[HSE] Cu₂Al₂TeS₃ in C2, #5: atomic volume = 20.7 Å³/atom
[r2SCAN+rVV10] Sr6Sb3O in Cmc21: atomic volume = 37.5 Å³/atom
[r2SCAN+rVV10] YSb₃Te₆ in P2₁/m, #11: atomic volume = 33.3 Å³/atom
[r²SCAN] MgBe₃Te₄ in P4̄3m, #215: atomic volume = 25.3 Å³/atom
[HSE] wurtzite CdO in P63mc: atomic volume = 16.3 Å³/atom [experiment: CdO (Fm-3m): volume 12.95 Å³/atom (diffraction)]
[r²SCAN] Cu₃VSe₂S₂ in Cmm2, #35: atomic volume = 20.5 Å³/atom
[r2SCAN+rVV10] Sr₂ScNbO₆ in P2₁/c, #14: atomic volume = 13.0 Å³/atom
[HSE] Cu2TeS in P-4m2: atomic volume = 20.9 Å³/atom
[r2SCANh] Ba₄Ta₂O₉ in P6̄, #174: atomic volume = 17.3 Å³/atom [experiment: Ba4Ta2O9 (P63/m): volume 17.83 Å³/atom (diffraction)]
[r²SCAN] NaBa3O in P63/mmc: atomic volume = 41.8 Å³/atom
[r²SCAN] HfTaN in P4/nmm: atomic volume = 14.0 Å³/atom
[r²SCAN] Li₅NbO₅ in C2/m, #12: atomic volume = 9.8 Å³/atom
[HSE] foordite SnNb₂O₆: atomic volume = 13.0 Å³/atom [experiment: volume 12.87 Å³/atom (diffraction)]
[r2SCAN+U] LuCrO4 in I41/amd: atomic volume = 12.6 Å³/atom [experiment: volume 12.71 Å³/atom (diffraction)]
[r2SCANh] Be₂SnGeSb₄ in I4̄, #82: atomic volume = 26.6 Å³/atom
[r2SCAN+rVV10] MnFe₂B₄ in Immm, #71: atomic volume = 7.9 Å³/atom